DFT results

Y2TiN2 in Pbcm by r2SCAN -> mass density 5.51 g cm⁻³, cohesive energy E_c 6.06 eV/atom, total density of states (TDOS) at E_F 0.233 per eV per atom
tetragonal Sr4Bi2Te in I-42d, No. 122 by optB86b-vdW -> magnetic moment per atom 0.00 μB per atom
(001)-oriented monoclinic BaLa3Y2ScHfO12 surface in P2_1, No. 4 by r2SCAN -> surface energy per unit area 1.05 J m⁻²
orthorhombic HfWN3 in Pnma, No. 62 by PBEsol -> mass density 12.44 g cm⁻³, energy above the lowest-energy combination of other phases 165 meV atom⁻¹, total density of states (TDOS) at E_F 0.36 per eV per atom
monoclinic Ga8O5(BO4)(BO3)3 in Cm, No. 8 by r2SCAN+rVV10 -> bulk modulus 147 GPa
Mn3RuIr2Si3 in Amm2, (140) surface by r2SCAN -> workfunction 4.46 eV
monoclinic Pd2HfO5 in Pm, No. 6 by r2SCAN -> E_form -1.68 eV/atom
tetragonal LiMnN in P4/nmm, No. 129 by r2SCAN -> maximum atomic magnetic moment μ_max 3.37 μB, μ_0M_s 0.00 T
trigonal ZrB3 in P-3m1, No. 164 by r2SCAN -> E_form -0.70 eV/atom
monoclinic Mg7Zn2Fe21O39N in Cm, No. 8 by r2SCAN -> atomic volume 10.7 Å3/atom
orthorhombic LaTiO3 in Pnma, No. 62 by r2SCANh -> atomic volume 12.5 Å3/atom [experiment: volume 12.52 Å³/atom (diffraction)]
Bi2SiSe5 in Cmc21 by r2SCAN+rVV10 -> mass density 5.82 g cm⁻³, energy above the lowest-energy combination of other phases 168 meV atom⁻¹, cohesive energy E_c 3.22 eV/atom
orthorhombic SrTiInSi2 in Cmcm, No. 63 by r2SCAN -> mass density 4.62 g cm⁻³, energy above the lowest-energy combination of other phases 319 meV atom⁻¹, cohesive energy E_c 3.96 eV/atom, total density of states (TDOS) at E_F 0.55 per eV per atom
triclinic Bi6TcO12 in P-1, No. 2 by r2SCAN -> maximum atomic magnetic moment μ_max 0.49 μB, μ_0M_s 0.00 T, energy gain of the FM state over the most stable alternative spin configuration -15.9 meV per magnetic atom
tetragonal CsFeO2 in P4_2/mnm, No. 136 by r2SCAN+U -> E_form -1.68 eV/atom
monoclinic SrCO3 in C2/c, No. 15 by r2SCAN -> calculated lowest direct bandgap 5.77 eV
monoclinic InGeO in P2/m, No. 10 by r2SCAN -> magnetic moment per atom 0.00 μB per atom
Rh2O3(II)-type Al2O3 by r2SCAN -> bulk modulus 256 GPa [experiment: Al2O3 (corundum, R-3c): bulk modulus 254 GPa (adiabatic)]
Rb4Ti2NH2OF15 in P1, start: r²SCAN by derived from DFT (r2SCAN) -> starting DFT (r2SCAN) gap for G0W0 2.99 eV
orthorhombic BeGeW2Te6 in Cmmm, No. 65 by r2SCAN+rVV10 -> mass density 7.61 g cm⁻³, energy above the lowest-energy combination of other phases 252 meV atom⁻¹, cohesive energy E_c 3.90 eV/atom, total density of states (TDOS) at E_F 0.56 per eV per atom
monoclinic As2TeSeS in P2_1/c, No. 14 by optB86b-vdW -> mass density 4.92 g cm⁻³, energy above the lowest-energy combination of other phases 27 meV atom⁻¹
Na2MgF4 in I4/mmm by HSE06 -> calculated lowest direct bandgap 8.40 eV
tetragonal Li2Pd5Te in I4/mmm, No. 139 by r2SCAN+DMFT at 600 K with a fixed double counting -> magnetic-ion contribution to the states at the poorer edge of the DMFT gap (0 if there is no gap or a wide band sets it) 0.00 %
triclinic La3Th4Ga3 in P-1, No. 2 by r2SCAN -> atomic volume 29.7 Å3/atom